Computed values

| Compound | Symmetry | Case | Method | Remark | Result | experimental value |
|---|---|---|---|---|---|---|
| TlAgF6 | R-3 | - | r²SCAN | - | ρ 6.13 g/cm3; formation energy with respect to competing phases 45 meV/atom; E$_{coh}$ per atom 2.82 eV per atom | - |
| orthorhombic strontium difluoride | - | - | r2SCAN0 | - | computed smallest direct gap 10.82 eV; ρ 4.80 g/cm3; formation energy with respect to competing phases 31 meV/atom | SrF2 (Fm-3m): density = 4.24 g/cm³ (293 K) |
| cubic Al1 Rh2 Zr1 | Fm$\bar{3}$m, #225 | - | r²SCAN | the magnetic order is undecided | highest magnetic moment on any atom 0.11 μ_B; μ_0M_s 0.05 T; Fermi-level spin polarization magnitude 16 %; FM stabilisation energy against the most favourable competing order 1 meV per magnetic atom | - |
| VMn2Sb3 | P63/mcm | - | r²SCAN | - | highest magnetic moment on any atom 3.95 μ_B; μ_0M_s 0.88 T; Fermi-level spin polarization magnitude 45 %; FM stabilisation energy against the most favourable competing order 42.5 meV per magnetic atom | - |
| K7Ba4Bi5 | I-4 | - | r²SCAN | - | ρ 4.13 g/cm3; formation energy with respect to competing phases 31 meV/atom; E$_{coh}$ per atom 2.39 eV per atom | - |
| NaTiVO4 | P21 | element: Na | r2SCAN+U | - | computed bandgap after full sodium extraction 1.55 eV | - |
| NaAs | P212121 | - | HSE | - | computed band-gap energy 1.2 eV | - |
| K2ZrS3 | P21/m | - | rev-vdW-DF2 | - | ρ 2.94 g/cm3; formation energy with respect to competing phases -121 meV/atom | - |
| tetragonal Cd2 Mg1 Po4 Zn1 | I$\bar{4}$2m, #121 | - | HSE | - | computed smallest direct gap 0.67 eV | - |
| zircon scandium orthovanadate | - | - | r²SCAN | - | computed smallest direct gap 3.02 eV | optical gap = 3.49 eV (77 K, lowest band of the luminescence excitation spectrum) |
| cubic Al1 Cu4 V1 | F$\bar{4}$3m, #216 | - | r²SCAN | - | magnetic moment per atom 0.0 Bohr magnetons per atom | - |
| monoclinic Cl5 Sc1 Sr1 | C2/c, #15 | - | r²SCAN | - | ρ 2.45 g/cm3; formation energy with respect to competing phases 62 meV/atom; E$_{coh}$ per atom 4.32 eV per atom | - |